Simulation summary

Be4B (P4/nmm) by PBE0 -> elastic constant C33 306 GPa, elastic constant C44 179 GPa, elastic constant C66 115 GPa
KCu3S2 (C2/m) by r2SCAN -> lattice constant a 14.536 Å, lattice constant b 3.875 Å, lattice constant c 8.258 Å, cell angle β 113.05 degrees; vs observed: a = 14.773, b = 3.946, c = 8.182 Å (single crystal, X-ray diffraction, on the paper's own axes)
Au3Ho (Pmmn, no. 59) by vdW-DF3-opt2 -> formation energy -0.77 eV/atom
lorandite (TlAsS2) by HSEsol -> lattice constant a 6.118 Å, lattice constant b 11.254 Å, lattice constant c 12.289 Å, cell angle β 104.62 degrees
HgCdSBr (Cmmm) by SCAN -> lattice constant a 9.496 Å, lattice constant b 16.767 Å, lattice constant c 5.497 Å
VOCl (vanadium(III) oxide chloride) (Pmmn, no. 59) by vdW-DF-cx (remark: in its own antiferromagnetic order) -> net magnetic moment 0.00 μB/atom
alunite (KAl3S2O14H6) by SCAN -> bulk modulus 69 GPa
LiGdF4 (gadolinium lithium fluoride) (I41/a, no. 88) by HSEsol -> spin moment of Gd 6.87 μB
Cs2Ag2TiS4 (P42/mcm) by B3LYP -> theoretical least direct gap 3.36 eV
tetragonal perovskite BTO by revPBE -> lattice constant a 3.992 Å, lattice constant c 4.346 Å; vs observed: a = 3.98, c = 4.01 Å (tetragonal perovskite, 298 K)
ω-tungsten diboride by revTPSS -> volume 9.0 Å³/atom; vs observed: volume = 8.91 Å³/atom (diffraction)
vacancy-ordered double perovskite rubidium hexabromotellurate by r2SCAN+D4 -> volume 34.9 Å³/atom
K2ReH9 (potassium nonahydridorhenate(VII)) (P-62m, no. 189), on the r2SCAN structure by G₀W₀@r2SCAN, plus r2SCAN's shift by spin-orbit coupling -> theoretical least direct gap 7.93 eV
CdNa2Ge2Se6 (Cc, no. 9) by HSE06 -> lattice constant a 7.785 Å, lattice constant b 13.311 Å, lattice constant c 12.276 Å, cell angle β 99.28 degrees
sillenite Bi12GeO20 by r2SCAN+rVV10 -> static dielectric constant 33.4; vs observed: static permittivity = 40 (unclamped)
rock-salt magnesium sulphide (Fm-3m, no. 225) by r2SCAN -> theoretical band gap 3.46 eV
skutterudite iridium triarsenide by PET-MAD, Reuss's bound at 300 K, on a structure that the potential relaxed and DFT didn't -> bulk modulus 119 GPa; vs observed: bulk modulus = 150 GPa (skutterudite)
zinc-blende gallium(III) arsenide by r2SCAN+D3 (remark: without LO-TO splitting) -> highest zone-center phonon frequency 270 cm-1; vs observed: highest zone-centre phonon = 269 cm⁻¹ (far-infrared ellipsometry)
stannite Cu2CdSnSe4 (I-42m) by AM05 -> formation energy -0.34 eV/atom
rock-salt potassium iodide, on the r2SCAN+rVV10 structure by r2SCAN+rVV10 with independent particles and HSE06's gap -> electronic permittivity 2.97; vs observed: electronic permittivity = 2.68 (low temperature)
β-SnAg8Se6 by optB88-vdW (remark: it relaxed far from the starting structure) -> lattice constant a 8.110 Å, lattice constant b 7.846 Å, lattice constant c 11.086 Å; vs observed: a = 7.917, b = 7.822, c = 11.045 Å (diffraction, on the paper's own axes)
BeI2 (beryllium iodide) (I41/acd, no. 142) by OFR2 -> formation energy -0.61 eV/atom; vs observed: BeI2 (phase not stated): formation enthalpy = -192.5 kJ/mol (298.15 K)
HfAg (P4/nmm) by HSE06 -> volume 19.4 Å³/atom
Heusler GaTiCo2 by optB88-vdW -> formation energy -0.52 eV/atom; vs observed: formation enthalpy = -216.8 kJ/mol, or -0.5617 eV/atom (powder, 298 K, high-temperature direct synthesis calorimetry)